Computed values

- rhombohedral In2Al5Sb6As (R3m), -3% biaxial strain in the (0001) plane: r2SCAN-L theoretical Eg^dir 0.180 eV
- trigonal SnCd3STe3 (P3m1): PBE0 theoretical Eg^dir 2.454 eV
- ZnSe (P63/mmc): HSE theoretical Eg^dir 1.055 eV [lab value: ZnSe (F-43m): band gap 2.6 eV (300 K)]
- orthorhombic SiCl2F3I (Cmce): GW (G₀W₀@PBEsol) theoretical Eg^dir 5.153 eV
- orthorhombic InAlSe3 (Cmc21), -1.5% biaxial strain in the (010) plane: HLE17 theoretical Eg^dir 1.766 eV
- rhombohedral Li7NbO6 (R3), -1% biaxial strain in the (11-20) plane: r²SCAN theoretical Eg^dir 4.517 eV
- tetragonal InSe (I4/mmm), +1% biaxial strain in the (001) plane, other dimensions held: HSE (remark: doubtful) theoretical Eg^dir 1.555 eV [lab value: unstrained InSe (hexagonal layered): smallest direct gap 1.4 eV]
- monoclinic C5H13Cl3N2Zn (P21), at 8 GPa: DD-PBE0 theoretical Eg^dir 8.653 eV
- CoSCl (C2/m): MS-B86bl theoretical Eg^dir 1.337 eV
- Pb2BiSbTe5 (P1): HSE theoretical Eg^dir 1.031 eV
- triclinic C24H56BiI9N4 (P-1), -1.5% uniaxial strain along [010]: HISS theoretical Eg^dir 3.182 eV, hole conductivity effective mass (directional harmonic mean) 3.003 m₀ [lab value: unstrained C24H56BiI9N4 (P-1): optical gap 1.58 eV (absorption onset)]
- hexagonal CdZnSSe (P63mc), +2% biaxial strain in the (10-10) plane, other dimensions held: HSE theoretical Eg^dir 2.037 eV, ΔE vs. the undeformed cell 7.048 meV per atom, ⟨σ∥⟩ (tension positive) 2.505 GPa [lab value: Cd0.5Zn0.5S0.5Se0.5 (wurtzite, P63mc): band gap 2.43 eV (film, 300 K, optical transmission)]
- monoclinic B2ClBr5 (Pm): HSE06+D3 theoretical Eg^dir 5.359 eV
- tetragonal Na4WO5 (I4): AM05 theoretical Eg^dir 3.712 eV
- CdI2-type HfS2: CAM-B3LYP theoretical Eg^dir 5.524 eV
- Na2SnBr4 (Cmmm): DD-RSH-CAM theoretical Eg^dir 4.512 eV
- PtN2O2 (R-3m), +2.4% uniaxial strain along [1-100], other dimensions held: HSE06+D3(BJ) theoretical Eg^dir 3.699 eV, median energy of optical excitations 6.918 eV
- rhombohedral Ga2Al2As3Sb (R3m), on the lattice of Ga2Al2P3Sb: GGA-PBEsol theoretical Eg^dir 0.252 eV
- AlGa3S4Br4 (Cm): DSH theoretical Eg^dir 4.682 eV
- triclinic C18H12N6NiS4 (P-1), at 2 GPa: HSE06+D3(BJ) theoretical Eg^dir 2.090 eV
- orthorhombic CsRbLi2Br4 (Imm2), +2.4% shear strain between [100] and [010]: HSE theoretical Eg^dir 5.315 eV
- rhombohedral ZrSe2 (R-3m), on the lattice of SnSe2: HSEsol theoretical Eg^dir 1.815 eV [lab value: unstrained ZrSe2 (P-3m1): smallest direct gap 1.61 eV]
- monoclinic BaCaGeS4 (P21/m): HSE theoretical Eg^dir 3.688 eV
- kesterite Cu2ZnSiS4: HSE theoretical Eg^dir 3.035 eV [lab value: Cu2ZnSiS4 (wurtz-stannite, Pmn21): smallest direct gap 3.32 eV (300 K)]